Simulation summary

DD-RSH-CAM with spin-orbit coupling predicts that Cu2Ga2Te3S [C2, #5] has a computed band gap of 1.58 eV.

r2SCAN predicts that spinel AlV2O4 [Fd-3m, #227] has a total magnetic moment per atom of 0.00 μB per atom.

a Pourbaix diagram (r²SCAN, with tabulated energies of ions and oxides) predicts that hafnium germanate [I4_1/a, #88] (pH: 7) has an energy above the Pourbaix hull at pH = 7 and E = 1.23 V of 0.00 eV/atom, a fraction of non-O, non-H atoms dissolved or released as gas at pH 7 and 1.23 V of 0.00 % and a V(O-containing solid products)/V(parent) at pH 7, E = 1.23 V of 0.0.

r2SCAN predicts that InNb3O9 [P21] has a D_calc of 5.66 g cm⁻³, a decomposition energy (negative if stable) of 58 meV/atom and an energy of cohesion of 6.29 eV/atom.

a test of r²SCAN's magnetic order (no splitting calculated) gives V4SiTe4Se4 [F-43m] (remark: not an altermagnet) a mean altermagnetic spin-splitting energy calculated with the HSE06 hybrid functional of 0.000 eV.

r2SCAN predicts that Sc3TiO6 [R-3] has a computed minimum direct band gap of 0.57 eV.

r2SCAN gives the (103) DyV2Ga4 surface [I4/mmm, #139] a γ_surf of 1.59 J/m^2.

PBEsol+DMFT at 600 K with a fixed double counting, paramagnetic predicts that Hf6TcFe5 [Immm, #71] has an Eg (DMFT, paramagnetic) of 0.0 eV, a m*/m_DFT from DMFT of 1.24, a Sommerfeld parameter γ per f.u. in dynamical mean-field theory (DMFT) of 8.7 mJ/(mol K²), an instantaneous on-site magnetic moment m_inst (DMFT) of 1.645 Bohr magnetons and a long-time μ_loc (DMFT) of 0.12 Bohr magnetons.

r2SCAN gives CdGaSbS [R3m] a computed band gap of 0.53 eV.

PBEsol+DMFT at 600 K with U = 6.6 eV and a fixed double counting, paramagnetic gives Fe6Zn [R-3m, #166] (u: 6.6, double counting: fixed, bands: pbesol, kelvin: 600) an Eg (DMFT, paramagnetic) of 0.0 eV, a largest screened local moment along one axis from paramagnetic DMFT of 2.12 Bohr magnetons and a largest instantaneous local magnetic moment along one axis from DMFT of 2.50 Bohr magnetons.

r²SCAN+rVV10 predicts that the (110) Cu3AsTe4 surface [I-42m, #121] has a γ_surf of 0.46 J/m^2.

r2SCAN predicts that Cs2Te2 [P6_3/mmc, #194] has a D_calc of 4.06 g cm⁻³, a decomposition energy (negative if stable) of 17 meV/atom and an energy of cohesion of 2.54 eV/atom.

HSE06 predicts that half-Heusler ScNiBi has a computed minimum direct band gap of 1.30 eV.

r2SCAN predicts that CdSnSb2 [I-42d] (type: NaFeO2) has an E_rel (α-NaFeO2 type) of 133 meV/atom.

r2SCAN predicts that the (10-11) Li4MgGe surface [P-3m1, #164] has a γ_surf of 0.54 J/m^2.

r2SCAN gives PtAsP [P213] a total magnetic moment per atom of 0.00 μB per atom.

r2SCAN gives the (110) surface of Na2Bi4O7 [C2/c] a γ_surf of 0.24 J/m^2.

r2SCAN predicts that the (110) Zr3GeO8 surface [I-42m, #121] has a γ_surf of 1.59 J/m^2.

PBEsol+DMFT at 600 K with a fixed double counting, paramagnetic gives Fe3Pd13 [Amm2, #38] an Eg (DMFT, paramagnetic) of 0.0 eV, a largest instantaneous local magnetic moment along one axis from DMFT of 3.20 Bohr magnetons and a largest screened local moment along one axis from paramagnetic DMFT of 3.10 Bohr magnetons.

r2SCAN gives Cr3AlB4 [Pmmm] a ΔHf of -0.38 eV/atom.

r²SCAN+rVV10 gives In8As7P [F-43m, #216] a V/N of 27.8 Å³/atom.

r2SCAN predicts that Ni3Rh13 [Amm2, #38] has a maximum magnetic moment on an individual atom of 1.10 Bohr magnetons, a saturation magnetization of 0.63 T, an abs((N_↑ − N_↓)/(N_↑ + N_↓)) at EF of 1 % and an energy gain of the FM state over the most stable alternative spin configuration of 29.6 meV per magnetic atom.

r2SCAN predicts that KBaAlH6 [F-43m] has a D_calc of 2.83 g cm⁻³ and an energy of cohesion of 2.74 eV/atom.

r²SCAN+rVV10 gives the (210) Pb3CdSe4 surface [Pm-3m, #221] a γ_surf of 0.43 J/m^2.